First-principles data

Compound; Space group; Functional; V/N [Å³ per atom]; observed
MgNbF6; P4/m; r²SCAN; 15.2; -
BaMo(PO4)2; C2/m; r²SCAN; 14.2; volume = 14.06 Å³/atom (diffraction)
ZrCuSi2; P4/nmm; r²SCAN; 15.5; -
Y2Ru2Al; P4/mbm; r²SCAN; 19.9; -
ZrGa2Ge; I4/mmm; r²SCAN; 17.3; -
Rb2SnTeO6; P-1; r²SCAN; 16.8; -
La3Hf5Be12; R-3m; r²SCAN; 16.5; -
ZrTeI; Pmn21; r²SCAN+rVV10; 32.0; -
Cs3RbH4; Im-3m; r²SCAN+rVV10; 25.6; -
HfPd2Au; I4/mmm; r²SCAN; 16.5; -
CsBO2; C2; r²SCAN+rVV10; 19.5; CsBO2 (R-3c): volume = 18.71 Å³/atom (diffraction)
Ca2SmMg4Ge4; Immm; r²SCAN; 22.2; -
Lu5Pt2Sn; I4/mcm; PBE; 24.4; -
BaIn2GeTe6; I422; r²SCAN+rVV10; 37.2; -
vacancy-ordered double perovskite Rb2SnBr6; Fm-3m; r²SCAN+rVV10; 33.0; -
ThAl2; Fd-3m; r²SCAN; 21.6; ThAl2 (P6/mmm): volume = 23.13 Å³/atom (diffraction)